SrAl2ZrO6 (#155), at p = 6 GPa; rigid-ion Morse (force field); atomic volume 10.1 Å3/atom
ZnO, (0001) plane strained biaxially by -0.8%; PBE; atomic volume 12.1 Å3/atom [measured: unstrained ZnO (P63mc): volume = 11.90 Å³/atom (293 K, diffraction)]
Zn2AsBr (#160); LDA; atomic volume 23.5 Å3/atom
In2GaP2Sb (#156); PBEsol; atomic volume 26.4 Å3/atom
Mg6FeNiO8 (#225); SevenNet-l3i5 (machine-learned potential) (remark: not the ground state); atomic volume 9.7 Å3/atom
InP, (001) plane strained biaxially by +2%; GFN1-xTB (tight binding); atomic volume 27.1 Å3/atom [measured: unstrained InP (F-43m): volume = 25.41 Å³/atom (diffraction)]
MgCd2HgS4 (#8); PBEsol; atomic volume 24.4 Å3/atom
Cs2TlBiF6 (#225); PBEsol; atomic volume 23.7 Å3/atom [measured: volume = 23.01 Å³/atom (diffraction)]